First-principles data

## Mg3HgS2Te2 in No. 160
PBEsol results
volume: 28.0 Å³/atom

## Bi2Ge2S7 in No. 12
MACE-MPA-0 (machine-learned potential) results
shear modulus (Hill average): 8.64 GPa
Young's modulus (Hill average): 23.47 GPa
Poisson's ratio (Hill average): 0.359
longitudinal speed of sound in a polycrystal: 3.011 km/s
transverse speed of sound in a polycrystal: 1.413 km/s
elastic Debye temperature: 156.9 K

## 18R-SnSe2
HSE06+D3(BJ) results
computed smallest direct gap: 1.573 eV
observed: SnSe2 (P-3m1): smallest direct gap 1.62 eV (optical measurement)

## Al2LiAgO4 in P-6m2
PBEsol results
volume: 10.4 Å³/atom

## YInSe2 in No. 67
PBEsol results
volume: 24.1 Å³/atom

## TaAs2 in No. 12, +1% isotropic strain within the (001) plane
PBEsol results
energy relative to the unstrained cell: 3.368 meV/atom
mean in-plane stress, positive in tension: 3.052 GPa

## InLaCd2Si in No. 107
HSE06 results
computed band gap: 0.00 eV

## Au9Zn2Cu in Cmmm
r2SCAN results
density: 16.59 g/cm³
mean distance to the nearest neighbour: 2.733 Å
lattice constant a: 4.116 Å
lattice constant b: 12.24 Å
lattice constant c: 7.817 Å
mean distance from the Zn site to its 12 nearest neighbours: 2.780 Å